Computed values

1. trigonal Y3LaO6 in P3m1, no. 156: DFT (PBEsol) orientationally averaged effective hole mass (harmonic average) 1.072 m_e
2. C14 Laves phase Ru2Zr: AM05 V/N 16 Å^3/atom [expt.: volume = 16.23 Å³/atom (diffraction)]
3. trigonal MgPbSe2 in P3m1, no. 156: TASK conduction-band effective mass 0.52 m_e
4. Cs2AuTlI6 in P4/mmm, at 2 GPa: DFT (r2SCAN) V/N 40 Å^3/atom
5. orthorhombic TaRuO4 in Cmmm, no. 65: DFT (r2SCAN) (remark: doubtful: it includes the strain energy of another functional's geometry) formation energy from the elements -2.1 eV atom⁻¹
6. GeBiInTe4, sheet, -1.2% uniaxial strain along a shortest lattice vector: DFT (PBEsol) (remark: doubtful: the cells may differ in a second way, such as a distortion that only some of them made, so their differences needn't come from the stated change) VBM depth below vacuum 5.2 eV
7. alpha-PbO2-type SnO2 in Pbcn: DFT (PBEsol) (remark: without LO-TO splitting) highest optical phonon frequency at Γ 713 cm-1 [expt.: SnO2 (rutile, P42/mnm): highest zone-centre phonon = 782 cm⁻¹ (single crystal, B2g, Raman active)]
8. orthorhombic NiPtCoFe in Pmmm, no. 47: DFT (PBE) longest Pt–neighbour distance in the first coordination sphere 2.615 Å